First-principles data

Compound  Space group  System  Functional  Remark  Result  observed
KNbO3  P4mm  -  PBE+D3(BJ)  -  cell volume per atom 13.1 Å³/atom  volume 12.98 Å³/atom (diffraction)
AuIn2Sb2  P-3m1, No. 164  at 0.5 GPa  DFT-PBE  doubtful  density of states N(E) averaged over approximately EF ± 0.2 eV 0.495 states/eV per atom  -
HfO2  P42/nmc  -3.6% biaxial strain in the (100) plane  DFT (LDA)  -  strain energy 32.58 meV atom⁻¹; average in-plane stress (tensile positive) -14.54 GPa  -
HfZrO4 (hafnium zirconate)  P21, No. 4  +2.4% biaxial strain in the (001) plane  HSE06@PBE  -  calculated minimum direct energy gap 6.055 eV  -
CaZn2P2  P-3m1  +1.5% biaxial strain in the (11-20) plane, other dimensions held  PBE+D3  -  hole effective mass mh* harmonically averaged over directions 0.226 mₑ; strain energy 4.647 meV atom⁻¹; average in-plane stress (tensile positive) 2.561 GPa  -
ilmenite-type MnGeO3  R-3  at 20 GPa  DFT (LDA)  -  maximum spin magnetic moment on a single atom 4.637 μB  MnGeO3 (R-3): ordered moment 4.6 μB (for Mn, at 4.2 K, by neutron diffraction, on a powder)
GaP (gallium monophosphide)  -  -  HSEsol  -  calculated minimum direct energy gap 2.447 eV  smallest direct gap 2.9 eV (300 K)
HgCd3S3Se  P3m1, No. 156  -  DFT-PBE  without LO-TO splitting  top zone-centre optical mode 273 cm-1  -
Mg3Pb5O8  Imm2, No. 44  -  DFT-PBEsol  -  crystallographic density Dx 6.847 g/cm^3; average nearest-neighbor distance ⟨dNN⟩ 2.098 Å; lattice constant a 5.639 Å; b-axis length 5.670 Å; lattice constant c 18.77 Å; ⟨d⟩ from the Mg site to its 4 NNs 1.994 Å  -
LaRe3Si2  P6/mmm, No. 191  -  DFT (LDA)  doubtful  density of states N(E) averaged over approximately EF ± 0.2 eV 0.732 states/eV per atom  -
CaCu5-type LaNi5  P6/mmm  -0.5% biaxial strain in the (0001) plane  CHGNet 0.3.0 (machine-learned potential)  -  cell volume per atom 14.1 Å³/atom  unstrained LaNi5 (P6/mmm): volume 14.42 Å³/atom (diffraction)
Pb11Si  P1, No. 1  -  PET-OMat-S (machine-learned potential)  -  GH 8.21 GPa; Young's modulus (Voigt–Reuss–Hill average) 22.92 GPa  -
Ga4AlAs5  R3m, No. 160  -  PET-OMAD-S (machine-learned potential)  -  formation energy -0.33 eV/atom  -
spinel zinc indate  Fd-3m, No. 227  -  PBE0@PBE  -  calculated bandgap 3.77 eV  -
Tl2BiSbTe4  C2/m, No. 12  -0.75% uniaxial strain along [100]  DFT-PBE  -  strain energy 0.201 meV atom⁻¹; σ_uniaxial (tensile > 0) -0.207 GPa  -
RbMnTlF6  Imma, No. 74  -  PBE+U  -  formation energy -2.64 eV/atom  -
Mg2Hg4Se3Te3  P3m1, No. 156  -  MACE-MPA-0+D3(BJ) (machine-learned potential)  -  formation energy -0.42 eV/atom  -
CoNi2Si6  Immm, No. 71  at 10 GPa  GFN1-xTB (tight binding)  -  cell volume per atom 13.4 Å³/atom  -
Li2PNO2  Cmc21  +2% biaxial strain in the (010) plane  HSE06@PBE  -  calculated bandgap 7.22 eV  -
MnBO3  R-3, No. 148  -  LAK  -  magnetization M 0.20 μ_B/atom  -
RbLaHf2O6  P4/mmm  -  RPBE  -  cell volume per atom 14.6 Å³/atom  -
CoRh2CuAl8  Cmmm, No. 65  -  DFT-PBE  -  cell volume per atom 16.4 Å³/atom  -
GeSi3C6  Cm  -  WC  -  density of states N(E) averaged over approximately EF ± 0.2 eV 0.163 states/eV per atom  -
HfZr2TaSi4  Pmm2  -  DFT-PBEsol  -  formation energy -0.51 eV/atom  -
Ba2LaFe3O9  P-3m1, No. 164  at 2.5 GPa  PET-OMat-S (machine-learned potential)  -  cell volume per atom 12.4 Å³/atom  -
AgSn2Sb2  P-3m1, No. 164  at 2 GPa  PET-MAD-S 1.6 (machine-learned potential)  -  cell volume per atom 24.4 Å³/atom  -
In4PAs3  P-43m, No. 215  +0.8% uniaxial strain along [111]  DFT-PBEsol  -  minimum optical phonon frequency ω_min at the Γ point (imaginary modes negative) 50.83 cm-1  -
YScGa2N4  Cm, No. 8  -  DFT (LDA)  doubtful  hole effective mass mh* harmonically averaged over directions 1.337 mₑ  -
PbZrO3  P4mm  -  SevenNet-0 (machine-learned potential)  -  cell volume per atom 15.2 Å³/atom  PbZrO3 (Pbam): volume 14.25 Å³/atom (300 K, diffraction)
rock-salt HfN  Fm-3m  -  LDA (VWN)  -  density of states N(E) averaged over approximately EF ± 0.2 eV 0.298 states/eV per atom; average band velocity magnitude at EF 11.11 10⁵ m/s  -
YScIn2Al2N6  P3m1, No. 156  +1% uniaxial strain along [0001]  DFT-PBEsol  -  average electron effective mass 0.51 mₑ  -
Sn4GeSi3  Pmm2, No. 25  +2.4% biaxial strain in the (010) plane  DFT-PBE  -  cell volume per atom 29.3 Å³/atom  -